Computed values

Calculations on tetragonal ordered Ga₀.₈Al₀.₂N (space group I4̄, No. 82) with M06-2X yield a calculated E_g of 6.95 eV. As measured, Ga0.8Al0.2N (alloy, P63mc) has a band gap of 3.81 eV (film, photoluminescence peak).
With HSE06, we obtain for trigonal TaVN (space group P3̄m1, No. 164) (in the TaNbN lattice) a calculated E_g of 0.00 eV.
With AM05, we obtain for monoclinic AlB₅P₅As (space group Pm, No. 6) (ε_[010] = +1%, uniaxial) (remark: doubtful: the gap is so narrow that the bands may be crossed or inverted) a calculated E_g of 0.07 eV.
Calculations on Ba3Ti2SnO9 (space group P-3m1) with HSE06 yield a calculated E_g of 4.04 eV.
With LDA, we obtain for tetragonal WO₃ (space group P4̄2₁m, No. 113) ((001) plane strained biaxially by -0.75%) (remark: doubtful: the cell's symmetry or starting geometry may have kept it from a lower structure) a calculated E_g of 0.53 eV. When WO3 (P21/c) is measured, the band gap is 2.8 eV (n-type).
With r2SCAN+SOC, we obtain for tetragonal EuAgSeF (space group P4/nmm, No. 129) a calculated E_g of 0.00 eV. Experimentally, EuAgSeF (P4/nmm) has a band gap of 2.11 eV (powder, diffuse reflectance spectroscopy).
With HSE06, we obtain for tetragonal CaZn₄O₅ (space group I4/mmm, No. 139) a calculated E_g of 2.61 eV.
Calculations on tetragonal HfO₂ (space group P4₂/nmc, No. 137) with LC-ωPBE yield a calculated E_g of 11.90 eV. When HfO2 (phase not stated) is measured, the band gap is 5.9 eV.
Calculations on Ba2CaZnO4 (space group Cmmm) with evGW@r2SCAN yield a calculated E_g of 2.91 eV.
Calculations on KAgCdS2 (space group P2/c) with LDA yield a calculated E_g of 1.73 eV. Measurements on KAgCdS2 (alloy, P-3m1) find a band gap of 1.92 eV (diffuse reflectance).
With PBEsol, we obtain for orthorhombic La₂Br₄ICl (space group Amm2, No. 38) a calculated E_g of 2.37 eV.
With QSGW, we obtain for AlN (space group F-43m) (-0.75% uniaxial strain along [111]) a calculated E_g of 5.71 eV. In experiments on unstrained AlN (zincblende, F-43m), the band gap is 5.34 eV.